1. Rb2CrF5 in P4/mmm, #123, +4.5% biaxial strain in the (001) plane, other dimensions held: PBEsol+U highest spin magnetic moment among all atomic sites 2.927 Bohr magnetons
2. SO2 in Ama2, #40: GGA-PBEsol (remark: doubtful) length of lattice vector b 7.767 Å, unit-cell parameter c 4.653 Å
3. Mg2IrCuN2 in Pmmm, #47: MACE-MPA-0 (machine-learned potential) G_VRH 43.25 GPa, isotropic Young's modulus in the Voigt–Reuss–Hill (VRH) scheme 116.7 GPa, ν (Hill average) 0.349, longitudinal acoustic velocity (polycrystalline average) 5.149 km s⁻¹, transverse elastic wave velocity in the polycrystal 2.481 km s⁻¹, elastic-constant Debye temperature TD 352.3 K
4. LiHgN in R3m, #160, on the lattice of LiCdN: DFT-LDA DOS within ~0.2 eV of EF 0.184 states/eV per atom
5. In3GaAs3P in Pmm2, #25: r²SCAN highest zone-center phonon frequency of the computed cell 319.9 cm^-1, In3GaP4–In3GaAs4 mixing energy (Pmm2 endmembers as reference) 7.435 meV per atom
6. MgSnSe2 in P-3m1, #164: GGA-PBEsol computed band gap 0.22 eV
7. CdZnGeSe4 in I-4, #82, -2.4% uniaxial strain along [100]: GGA-PBEsol average volume per atom 24.6 A^3/atom
8. LaAuAs in P63/mmc, #194, on the lattice of LaPdAs: r²SCAN DOS within ~0.2 eV of EF 0.877 states/eV per atom
9. Heusler TiCu2In in Fm-3m: r2SCAN-L DOS within ~0.2 eV of EF 0.496 states/eV per atom, average vF 4.313 10⁵ m/s
10. Sb2ScAlO6 in R3m, #160: DFT-LDA conduction-band effective mass 0.45 mₑ
11. RhPb2 in I4/mcm, #140: HISS average volume per atom 21.5 A^3/atom; vs observed: volume 21.64 Å³/atom (diffraction)
12. CuIn2AsSe2 in I-4m2, #119: B1WC computed smallest direct gap 0.261 eV
13. ZrInSn2 in P4/mmm, #123: GGA-PBEsol average volume per atom 22.8 A^3/atom
14. In3AlP2As2 in P3m1, #156: GGA-PBEsol average volume per atom 25.4 A^3/atom
15. InCu in P63/mmc, at 5 GPa: HSE computed band gap 0.00 eV
16. Co4HfNbSi4 in Cmmm, #65, +1.6% uniaxial strain along [100]: MACE-MPA-0 (machine-learned potential) min. optical phonon freq. at Γ (imag. as negative) 73.07 cm^-1